Calculated properties

[HSE06+D3] zinc indium tin antimonide ZnIn2SnSb4 (I-42m, tetragonal): volume per atom = 32 Å³ per atom
[r2SCAN+rVV10] sodium scandium chloride Na3ScCl6 (P21/c, monoclinic): volume per atom = 23 Å³ per atom
[DFT (r2SCAN)] Be2Ge2AsP3 (C2, monoclinic): volume per atom = 18 Å³ per atom
[DFT (r2SCAN)] La13Ga2 intermetallic (P-1, triclinic): volume per atom = 35 Å³ per atom
[DFT (r2SCAN)] Pd6Cu7 intermetallic (P63/mmc, hexagonal): volume per atom = 13 Å³ per atom
[DFT (r2SCAN)] Ti2ZnGa intermetallic (P4/mmm, tetragonal): volume per atom = 16 Å³ per atom
[DFT (r2SCAN)] barium lanthanum oxide BaLa2O2 (I4/mmm, tetragonal), no spin: volume per atom = 35 Å³ per atom
[hybrid DFT (HSE06)] lanthanum gallium oxide La4Ga6O15 (Ima2, orthorhombic): volume per atom = 14 Å³ per atom; vs measured: volume = 13.54 Å³/atom (293 K, diffraction)
[HSEsol] magnesium hafnium nitride MgHfN2 (I41/amd, tetragonal): volume per atom = 11 Å³ per atom
[DFT (r2SCAN)] YCo3Ni2 (P6/mmm): volume per atom = 14 Å³ per atom
[DFT (r2SCAN)] Föppl-structure Li2O2: volume per atom = 8 Å³ per atom; vs measured: volume = 8.47 Å³/atom (diffraction)
[DFT (r2SCAN)] Hf2PdAl3 intermetallic (P63/mmc, hexagonal): volume per atom = 17 Å³ per atom
[DFT (r2SCAN)] sodium gadolinium copper phosphide NaGdCu2P2 (P-3m1, trigonal): volume per atom = 18 Å³ per atom
[r2SCAN+rVV10] thallium niobium telluride TlNb6Te8 (P-3, trigonal): volume per atom = 24 Å³ per atom
[hybrid DFT (HSE06)] NbBO4 (F-43m): volume per atom = 18 Å³ per atom; vs measured: NbBO4 (I41/amd): volume = 8.81 Å³/atom (diffraction)
[DFT (r2SCAN)] yttrium cobalt silicide Y16CoSi31 (Fmm2, orthorhombic): volume per atom = 19 Å³ per atom
[r2SCANh] Zn16TeSe15 (Cm, monoclinic): volume per atom = 23 Å³ per atom
[DFT (r2SCAN)] magnesium mercury rhodium sulfide Mg8Hg3RhS12 (P1, triclinic): volume per atom = 23 Å³ per atom
[DFT (r2SCAN)] LuScIr2 intermetallic (P4/mmm, tetragonal): volume per atom = 18 Å³ per atom
[r2SCANh] wurtz-stannite Cu2ZnSiS4: volume per atom = 18 Å³ per atom; vs measured: volume = 18.26 Å³/atom (296 K, diffraction)
[DFT-PBEsol] Pd7Cu intermetallic (Fm-3m, cubic): volume per atom = 14 Å³ per atom
[r2SCAN+rVV10] AgCuZnSnTe4 (I-4): volume per atom = 30 Å³ per atom
[r2SCAN+rVV10] NiRh2Zn3 intermetallic (P-3m1, trigonal): volume per atom = 13 Å³ per atom
[DFT-PBEsol] rock-salt ZrC: volume per atom = 13 Å³ per atom; vs measured: volume = 12.98 Å³/atom (298 K, diffraction)
[DFT (r2SCAN)] FeNiPt2 intermetallic (P4/mmm, tetragonal): volume per atom = 14 Å³ per atom
[DFT (r2SCAN)] Ti2Mn4Al3 intermetallic (I4/mmm, tetragonal): volume per atom = 15 Å³ per atom
[r2SCAN+rVV10] Y4GeS3 (R-3m, rhombohedral): volume per atom = 22 Å³ per atom
[r2SCAN+rVV10] Ca2Au2Bi intermetallic (Cmmm, orthorhombic): volume per atom = 25 Å³ per atom
[r2SCANh] Sr3B2S6 (C2/c): volume per atom = 23 Å³ per atom; vs measured: volume = 23.05 Å³/atom (diffraction)
[DFT (r2SCAN)] BaMg8Al4 intermetallic (I4/mmm, tetragonal): volume per atom = 22 Å³ per atom
[vdW-DF3-opt2] thallium oxide Tl2O (R-3m, rhombohedral): volume per atom = 23 Å³ per atom; vs measured: volume = 22.51 Å³/atom (diffraction)
[DFT (r2SCAN)] gold aluminum sulfide AuAlS2 (P3m1, trigonal): volume per atom = 18 Å³ per atom